Computed values

With optB88-vdW, we obtain for the hafnium vanadium silicide HfV2Si6 (space group #21) a volume per atom of 14.2 Å³/atom.
With r2SCAN+D3(BJ)-ATM, we obtain for RbGaH4 (space group F-43m) a volume per atom of 17.4 Å³/atom.
With PBEsol, we obtain for TiMo intermetallic (space group #139) a volume per atom of 15.5 Å³/atom.
Calculations on V5Ni intermetallic (space group #10) (+0.5% biaxial strain parallel to (001)) with PET-OMat-S (machine-learned potential) yield a volume per atom of 13.0 Å³/atom.
With r2SCAN+D3(BJ), we obtain for NaRa2O6I (space group #225) a volume per atom of 15.1 Å³/atom.
With PBEsol, we obtain for the silver phosphide AgP2 (space group #14) (+2% biaxial strain parallel to (100)) a volume per atom of 18.7 Å³/atom. In the lab, unstrained AgP2 (P21/c) shows a volume of 18.76 Å³/atom (diffraction).
With r2SCAN, we obtain for SnGe2C (space group R3m) (+2% biaxial strain in the (0001) plane) a volume per atom of 20.0 Å³/atom.
Calculations on Sr2Au intermetallic (space group #58) (+2.4% biaxial strain parallel to (010)) with HSE06 yield a volume per atom of 43.7 Å³/atom.
Calculations on FePt intermetallic (space group #129) with TM yield a volume per atom of 13.5 Å³/atom. As measured, FePt (P4/mmm) has a volume of 13.80 Å³/atom (diffraction).
Calculations on Al4CO4 (space group #36) (+1% biaxial strain parallel to (001)) with r2SCAN+D3(BJ)-ATM yield a volume per atom of 12.4 Å³/atom. In experiments on unstrained Al4CO4 (Cmc21), the volume is 12.46 Å³/atom (diffraction).
Calculations on the calcium rhodium carbide Ca3RhC4 (space group #12) with r2SCAN yield a volume per atom of 16.0 Å³/atom.
Calculations on Ti2ZnGa intermetallic (space group #123) with MS-B86bl yield a volume per atom of 15.5 Å³/atom.
With LDA, we obtain for the zinc vanadium oxide ZnV2O6 (space group #38) a volume per atom of 14.3 Å³/atom. When ZnV2O6 (C2) is measured, the volume is 11.07 Å³/atom (diffraction).
With PBEsol, we obtain for Ca3PBr3 (space group Pm-3m) a volume per atom of 27.9 Å³/atom.
With r2SCAN, we obtain for the hafnium titanium niobium nitride Hf2TiNbN (space group #123) a volume per atom of 16.5 Å³/atom.
Calculations on MgSc2Ti (space group Cmmm) with HSE06 yield a volume per atom of 22.2 Å³/atom.
With rVV10, we obtain for Al2S2ClBr (space group Cm) a volume per atom of 25.1 Å³/atom.
Calculations on In3GaPSb3 (space group #38) with r2SCAN+D3(BJ) yield a volume per atom of 30.7 Å³/atom.
Calculations on TiPtCu2 intermetallic (space group #123) with LDA yield a volume per atom of 13.1 Å³/atom.
Calculations on Si3C2 (space group Cm) (+0.8% biaxial strain in the (001) plane) with HSE06 yield a volume per atom of 11.8 Å³/atom.
Calculations on GaAl3N3As (space group #6) (-0.8% [100] uniaxial strain) with LDA yield a volume per atom of 12.8 Å³/atom.
With OFR2, we obtain for NbWPt2 intermetallic (space group #47) a volume per atom of 15.5 Å³/atom.
With r2SCAN, we obtain for Hf2GeSiO8 (space group #35) a volume per atom of 10.4 Å³/atom.
With r2SCAN, we obtain for the calcium tungsten oxide CaWO4 (space group #88) a volume per atom of 13.0 Å³/atom. As measured, CaWO4 (I41/a) has a volume of 13.03 Å³/atom (diffraction).